We ran GGA-PBEsol on ZrGa2-type Al2Ti (-2% (100) biaxial strain) and found that its volume is 15.1 Å³/atom. Measurements on unstrained Al2Ti (Cmmm) find a volume of 16.09 Å³/atom (diffraction).

When SnMnNa2Cl6 (#146) is calculated with HISS, the volume is 25.7 Å³/atom.

When MgCd4S5 (R3m) (-1.2% biaxial strain in the (11-20) plane) is calculated with PET-MAD-S 1.6 (machine-learned potential) (remark: without LO-TO splitting), the top optical phonon is 381 cm-1.

When Ag8AuCu3 (#12) is calculated with MACE-MPA-0 (machine-learned potential), the bulk modulus is 94 GPa.

We ran SG4 on ZrRuSi2 (R-3m) and found that its resistivity times mean free path, ρλ (in the basal plane) is 13.39 10⁻¹⁶ Ω m² and its resistivity times mean free path, ρλ (along c) is 19.16 10⁻¹⁶ Ω m².

When ScRbTeSe (#1) is calculated with r2SCAN meta-GGA, the hole mass (harmonic mean over directions) is 0.397 m_e, the highest zone-centre vibration of the computed cell is 255.2 cm⁻¹ and the energy of mixing from RbScTe2 and RbScSe2 in the R-3m structure is 17.59 meV/atom.

When Co2C (dicobalt carbide) (#58) (+1.2% uniaxial strain parallel to [100]) is calculated with r2SCAN meta-GGA, the volume is 8.9 Å³/atom. Experiment gives unstrained Co2C (Pnnm) a volume of 9.38 Å³/atom (diffraction).

We ran SevenNet-0 (machine-learned potential) on Zn2CsBO3Cl2 (#155) (under biaxial strain of -1.5% in the (0001) plane, other dimensions fixed) and found that its lowest optical phonon at the zone centre (negative if imaginary) is 29.81 cm⁻¹.